Simulation summary

formula	symmetry	case	method	remark	result	experimental value
tetragonal RuW	P4/mmm, tetragonal	-	GGA-PBEsol	-	density of states within about 0.2 eV of the Fermi level 0.941 states/eV per atom; mean Fermi velocity 6.281 10⁵ m/s	-
InAlP2	P-4m2	-1% biaxial strain in the (001) plane	GGA-PBEsol	-	static permittivity 12.1	-
rhombohedral ordered Sc0.5Ga0.5N	R-3m, rhombohedral	(10-10) plane strained biaxially by +1%	PET-OMat-S (machine-learned potential)	-	energy relative to the unstrained cell 1.987 meV/atom; mean in-plane stress, positive in tension 2.939 GPa	-
wolframite WNiO4	-	uniaxially strained by -3.6% along [001]	mBJ	-	largest spin moment on one atom 1.795 μB	unstrained WNiO4 (P2/c): ordered moment = 2.25 μB (single crystal, for Ni, single-crystal neutron diffraction)
tetragonal SnRuSr2O6	P4/mmm, tetragonal	under 4 GPa pressure	GGA-PBE	not the ground state; doubtful	spin polarisation near the Fermi level -14.90 %; largest spin moment on one atom 1.241 μB	-
trigonal HfTaN	P31m, trigonal	-	BLYP	-	density of states within about 0.2 eV of the Fermi level 0.391 states/eV per atom	-
L12 Ni3Ti	Pm-3m, cubic	-	GGA-PBE	doubtful	density of states within about 0.2 eV of the Fermi level 0.228 states/eV per atom	-
PbHf2SiO8	Pm	-	r²SCAN	-	mean electron mass 0.48 m_e	-
rhombohedral Sr2SiCO6	R32, rhombohedral	(0001) plane strained biaxially by +1%	GGA-PBE	-	lattice constant a 5.530 Å; lattice constant c 18.00 Å; density 3.253 g/cm³; mean distance to the nearest neighbour 1.656 Å; shortest distance from Sr to its first shell of neighbours 2.509 Å; longest distance from Sr to its first shell of neighbours 2.616 Å	-
orthorhombic ordered Sc0.6Al0.4N	Immm, orthorhombic	-	GGA-PBEsol	-	volume 10.1 Å³/atom	-
NiCu2Al3	Fmm2	-	vdW-DF-C09	-	volume 13.5 Å³/atom	-
hexagonal ordered Si0.5Ge0.5	P-6m2, hexagonal	(10-10) plane strained biaxially by +2.4%	Tersoff (force field)	-	volume 22.0 Å³/atom	-
orthorhombic Ni10V2Dy	Immm, orthorhombic	-	GGA-PBE	-	lattice constant a 4.646 Å; lattice constant b 8.258 Å; lattice constant c 8.327 Å	-
Hf2TaNbN4	Pmm2	-	SevenNet-0 (machine-learned potential)	-	volume 11.3 Å³/atom	-
rhombohedral SnBi2PbO6	R3, rhombohedral	-	MACE-MPA-0+D3(BJ) (machine-learned potential)	-	energy of formation -1.50 eV/atom	-
ordered MoS1.5Te0.25Se0.25	-	freestanding sheet, +1.5% in-plane biaxial strain	PET-MAD-S 1.6 (machine-learned potential)	-	energy relative to the unstrained cell 5.774 meV/atom; mean in-plane stress, positive in tension 1.953 N/m	-